Computed values

| formula | symmetry | case | experiment | functional | remark | result |
|---|---|---|---|---|---|---|
| (010)-oriented AlGa3N4 surface | C2/m | film thickness 7.5 Å | - | DFT (PBE) | - | surface energy 2.0 J/m2 |
| (11-20)-oriented Zn2Cd2MgTe5 surface | R3m | film thickness 8.9 Å | - | DFT (PBEsol) | - | ionization potential 5.4 eV |
| CuAlHfTiO6 | R3 | - | - | MACE-MPA-0 (machine-learned potential) | - | bulk modulus 172 GPa |
| AlGaAsP | I2_12_12_1 | - | - | DFT (PBE) | - | highest zone-centre vibration of the computed cell 417.5 cm⁻¹; energy of mixing from GaAlP2 and GaAlAs2 in the P-4m2 structure 4.817 meV/atom |
| (100)-oriented MnLiPO4 surface | I-4 | film thickness 7.2 Å | - | DFT (PBEsol) | - | ionization potential 5.6 eV |
| (010)-oriented Bi3SbS3Te3 surface | Cm | film thickness 4.2 Å | - | DFT (PBE) | - | electron affinity 3.1 eV |
| (11-20)-oriented AgCo surface | P-6m2 | film thickness 4.1 Å | - | DFT (PBE) | - | density of states within about 0.2 eV of the Fermi level 0.966 states/eV per atom; spin polarisation near the Fermi level -60.86 %; largest spin moment on one atom 1.897 μB |
| ZrSSe | P-3m1 | two-dimensional crystal, thickness 1 layer | - | PBE+D3(BJ) | - | mean distance to the nearest neighbour 2.604 Å; height between the outermost atoms 3.050 Å; lattice constant a 3.702 Å |
| (11-20)-oriented delafossite GaAgO2 surface | R-3m | film thickness 6.0 Å | - | r2SCAN meta-GGA | - | surface energy 1.1 J/m2 |
| AlScN2 | - | thin film exposing the (110) face, approx. thickness: 8 Å, orientation: {100} (parent cubic basis), substitution: Y for outermost Sc | - | DFT-LDA | - | ionization potential 2.1 eV |
| (0001)-oriented corundum-type Ga2O3 surface | - | film thickness 6.7 Å | - | SevenNet-l3i5 (machine-learned potential) | - | surface energy 0.8 J/m2 |
| Ga2PAs | P3m1 | - | - | r2SCAN meta-GGA | - | lattice constant a 3.930 Å; lattice constant c 19.26 Å |
| (100)-oriented NbTaN2 surface | Imm2 | film thickness 7.4 Å | - | WC | - | density of states within about 0.2 eV of the Fermi level 0.517 states/eV per atom |
| Pt4Sn4S8Te7Se | P3m1 | - | - | PBE+D3(BJ) | - | density of states within about 0.4 eV of the Fermi level 0.364 states/eV per atom; energy of mixing from SnPtS2Se2 and SnPtS2Te2 in the P3m1 structure 15.90 meV/atom |
| AlIr | - | thin film exposing the (110) face, around 11 angstroms thick, outermost aluminum swapped out for tungsten | - | DFT (PBE) | - | density of states within about 0.2 eV of the Fermi level 0.656 states/eV per atom |
| SnTiSe4 | P2/m | two-dimensional crystal, thickness 1 layer | - | DFT (PBE) | - | work function 5.6 eV |
| Hf2ZrC3 | C2/m | - | - | DFT (PBEsol) | - | density of states within about 0.4 eV of the Fermi level 0.151 states/eV per atom |
| TiMoN2 | P-6m2 | (11-20) surface, 7.1 Å film | - | MACE-MPA-0 (machine-learned potential) | - | surface energy 2.2 J/m2 |
| CuGaS2 | P3m1 | neutral S vacancy (next to 3 Cu and 1 Ga), under -4.5% of biaxial strain in the (0001) plane, 36-atom cell, from the pure elements | - | WC | doubtful: it includes the strain energy of another functional's geometry | formation energy 1.1 eV |
| VF2 | P42/mnm | (001) surface, 6.6 Å film | - | DFT (PBE) | - | surface energy 0.9 J/m2 |
| Ga2AlIn3Se4Te2 | - | two-dimensional crystal | - | DFT (PBEsol) | - | electron effective mass 0.18 m_e |
| Ti3Co3GeSi2 | P31m | neutral Ge-on-Si antisite, 27-atom cell, from the pure elements | - | MACE-MPA-0 (machine-learned potential) | - | formation energy 0.5 eV |
| In2ZnTeSe3 | Cm | - | - | DFT (PBEsol) | - | formation energy -0.5 eV/atom |
| WO2 | P6_3/mmc | two-dimensional crystal, 2-layer slab | - | DFT-LDA | - | ionization potential 6.5 eV |
| Sn2CuPt | Pnnm | - | - | MACE-MPA-0 (machine-learned potential) | - | lowest optical phonon at the zone centre (negative if imaginary) 43.62 cm⁻¹ |
| (010)-oriented NbTaHfC3 surface | Imm2 | film thickness 6.7 Å | - | DFT (PBEsol) | - | mean distance to the nearest neighbour 2.177 Å; distance between the film's outermost nuclei 4.598 Å; shortest distance between two atoms 2.079 Å |
| ZnCdS2 | - | thin film exposing the (11-20) face, approximately 8 Å thick, indexed in the unit cell of the ordered structure | - | WC | - | ionization potential 6.1 eV |
| BaZrAl4Si3Ge | Pm | - | - | DFT (PBE) | - | density 3.848 g/cm³; mean distance to the nearest neighbour 2.586 Å; lattice constant a 6.955 Å; lattice constant b 4.196 Å; lattice constant c 7.295 Å; β of the conventional cell 90.42 ° |
| MoSTe | P3m1 | neutral missing Mo atom (site 2 of 4), relative to the pure elements, supercell of 36 atoms | - | PET-OMat-S (machine-learned potential) | doubtful: it includes the strain energy of another functional's geometry | formation energy 3.6 eV |
| Hf2VS4Se2 | Cm | sheet, 1 layer | - | DFT-LDA | doubtful | work function 5.9 eV |
| Mn2BaSb2 | I4/mmm | - | band gap = 0.41 eV (tetragonal ThCr2Si2-type, four-probe electrical resistivity), ordered moment = 3.83 μB (for Mn, at 6 K, by neutron diffraction, on a single crystal) | PBE0 | - | calculated widest gap near the Fermi level 1.421 eV; calculated gap between filled and empty levels 1.421 eV; largest spin moment on one atom 4.351 μB |
| CsRbNi2Cl6 | P-6m2 | neutral Cl vacancy (site 2 of 2), 30-atom cell | - | r2SCAN meta-GGA | - | mean outward shift of the defect site's first shell of neighbours 0.069 Å; largest shift of a host atom 0.186 Å |